Computed values

formula & space group & method & remark & energy of formation [eV per atom] & measured \\
\hline
YAl₃O₆ & R3̄ & LAK & - & -3.28 & - \\
AuSbS & C2/m & r2SCAN & - & -0.11 & - \\
Ba₅LiZn₄ & P4/mmm & PET-MAD-S 1.6 (machine-learned potential) & - & -0.16 & - \\
Sc₂Si₄O₁₁ & P1̄ & vdW-DF2 & doubtful: it includes the strain energy of another functional's geometry & -3.07 & - \\
RbScHf₂O₆ & P4/mmm & r2SCAN & - & -3.32 & - \\
Gd₃Sn₇ & Cmmm & HSE06 & - & -0.56 & - \\
SbGa₄NAs₄ & R3m & r2SCAN & - & -0.20 & - \\
CrRuFeGa & F4̄3m & PET-OMat-S (machine-learned potential) & - & -0.05 & - \\
AlB2N2As & Fmm2 & r²SCAN+rVV10 & - & -0.64 & - \\
BaMgCu₅P₂ & P4/mmm & r2SCAN & doubtful: it includes the strain energy of another functional's geometry & -0.42 & - \\
SrPbO₃ & R3̄c & HSE06 & - & -1.69 & SrPbO3 (Pnma): formation enthalpy = -949.4 kJ/mol (powder, 298.15 K, isoperibol solution calorimetry in 6M HCl) \\
LaPt₂SbAs & P4/nmm & r2SCAN & - & -1.04 & - \\
BaRhSi & P2₁3 & PET-OMat-S (machine-learned potential) & - & -0.64 & - \\
HfZrPt2Pd4 & P4/mmm & HSE06 & doubtful: it includes the strain energy of another functional's geometry & -1.11 & - \\
Pb₂Ti₂O₅ & P4/mmm & SevenNet-l3i5 (machine-learned potential) & - & -2.06 & - \\
Y2CuZn4Ga3 & P-4m2 & HSE06 & - & -0.45 & - \\